Calculated properties

At the PET-MAD-S 1.6 (machine-learned potential) level, In6PSb5 [P3m1, #156] shows a cell volume per atom of 33.3 Å^3/atom.

According to r2SCAN, Sr2Ag2AsPO8 [Amm2] (+2% uniaxial strain along [010]) has a cell volume per atom of 14.8 Å^3/atom.

At the MACE-MPA-0+D3(BJ) (machine-learned potential) level, Sr2ZrPdO6 [Fm-3m, #225] shows a cell volume per atom of 13.3 Å^3/atom.

At the rVV10 level, TiTe3 [P21/m, #11] (at 2 GPa) shows a cell volume per atom of 27.0 Å^3/atom.

At the AM05 level, BeZn4S5 [I-4m2, #119] shows a cell volume per atom of 18.3 Å^3/atom.

At the r2SCAN+rVV10 level, InGaBP3 [Cm, #8] shows a cell volume per atom of 18.4 Å^3/atom.

At the LDA level, Sr2CdSi [Amm2] shows a cell volume per atom of 29.6 Å^3/atom.

At the r2SCAN level, InAlGa2P4 [Amm2] shows a cell volume per atom of 21.6 Å^3/atom.

At the r2SCAN level, SrCa2As2 [P-3m1, #164] shows a cell volume per atom of 30.6 Å^3/atom.

According to optPBE-vdW, alpha-GeTe has a cell volume per atom of 29.2 Å^3/atom. When GeTe (Fm-3m) is measured, the volume is 26.81 Å³/atom (diffraction).

According to r2SCAN+SOC, Cu2Al [P4/nmm, #129] has a cell volume per atom of 13.3 Å^3/atom.

At the PBEsol+D3(BJ) level, NaTlTe2 [P-4m2] shows a cell volume per atom of 37.2 Å^3/atom.